Simulation summary

Compound	Symmetry	Case	Functional	ΔE_f [eV atom⁻¹]	observed
B₆Ba₆HfO₁₈Sr	R3̄	-	r²SCAN	-3.11	-
Cd₂S₄Si	I4̄2m	-	r²SCAN	-0.80	-
Zr2Ni2GaSb	I-42d	-	r2SCAN+rVV10	-0.79	-
CaCrLaMoO₆	Pc	-	r²SCAN	-2.87	-
skutterudite LaOs₄Sb₁₂	-	-	r2SCAN+rVV10	-0.26	-
AlMoO₃	P2₁/m	-	r²SCAN	-2.46	-
KPd₃Te₄	Fmm2	-	r2SCAN+rVV10	-0.46	-
O3-sodium chromite	R3̄m	-	r2SCAN+rVV10	-2.33	formation enthalpy = -876.5 kJ/mol (298 K, Kubaschewski's thermochemical tables)
EuCd	Pm-3m	-	r²SCAN	-0.40	-
FeB-type lanthanum monosilicide	-	-	r2SCAN+rVV10	-0.82	formation enthalpy = -130 kJ/mol, or -0.65 eV/atom (298 K)
layered antiperovskite I₂Na₄O	-	-	r²SCAN	-1.47	-
Al₃₂SSi₁₆Te₁₅	P4̄	-	HSEsol	-0.20	-
minrecordite C₂CaO₆Zn	-	-	r²SCAN	-2.00	-
Zn3WO6	R3	-	r2SCAN+rVV10	-1.93	-
HfRu₂Zr	Fm3̄m	-	r²SCAN	-0.79	-
NaCdVO4	Cmcm	-	r²SCAN	-2.20	-
Br₂ClRb₃	P3̄m1	-	r2SCAN+rVV10	-2.08	-
O₃SbSr	P2₁/c	-	r²SCAN	-2.20	-
Cr₈F₄₈Ti₇Zr	I4/mmm	-	r2SCAN+U	-3.31	-
Ga₂N₂Ti₃V	P3m1	-	r²SCAN	-1.21	-
Co₃Ti₂Zr	P3̄m1	-	r²SCAN	-0.34	-
RhSbTe	P2₁3	-	r2SCAN+rVV10	-0.56	-
Ga₄O₈Zr	C2/m	-	HSE	-2.31	-
Zr4PtAl	I422	-	r²SCAN	-0.59	-
MnMoO₆Te	P2₁2₁2	-	r2SCAN+U+rVV10	-1.74	-
rocksalt lutetium monosulfide	-	-	r²SCAN	-2.07	formation enthalpy = -416.6 kJ/mol (powder, 298 K, Knudsen effusion mass spectrometry with Gibbs-Duhem integration)
Zr27SbTe26	P-6m2	no spin	r²SCAN	-1.03	-
SmNiP	P63/mmc	-	r²SCAN	-1.30	-
Ag2CdGeS4	Pc	-	HSE	-0.46	-
GeMoO₄	C2/m	-	r2SCAN+U	-1.95	-
CdZn3S4	P-43m	-	HSE06+D3	-0.89	-
elemental silver	Pm3̄m	ISPIN = 1	r²SCAN	0.03	-